DFT results

Q: What does DFT-PBEsol give for Lu2Mo2C3 [C2/m] (+1.5% biaxial strain in the (001) plane)?
A: The DOS within ~0.2 eV of EF is 0.310 states/eV per atom, the E_strain is 6.914 meV per atom and the mean biaxial stress (tension positive) is 5.377 GPa.

Task: estimate the PBEsol+SOC result for Pd5Cu3 [#123].
Answer: calculated E_gap 0.0 eV

When Y3TaO7 (C2221) is measured, the volume is 13.17 Å³/atom (diffraction).
Q: What does DFT-PBEsol give for Y3TaO7 [Cmcm]?
A: The mean atomic volume is 13 Å3/atom.

Q: What does PET-OMAD-S+D3(BJ) (machine-learned potential) give for 3R-MoS2 (+3% shear deformation between [1-100] and [0001])?
A: The E_strain is 1.457 meV per atom and the shear stress component is 1.018 GPa.

Task: estimate the PET-OMat-S (machine-learned potential) result for Mn5Fe [Cm] (-1.6% biaxial strain in the (100) plane).
Answer: mean atomic volume 10 Å3/atom

Q: What does HSE06+D3(BJ) give for 1T-VTe2 [#164] (ferromagnetic)?
A: The calculated E_gap is 0.0 eV.

Q: What does DFT-PBEsol give for Al7As4Sb3 [#146]?
A: The mean atomic volume is 25 Å3/atom.

Task: estimate the DFT-HSE06 result for Sr2InBi5 [#139] (relaxed from I4/mmm).
Answer: mean atomic volume 31 Å3/atom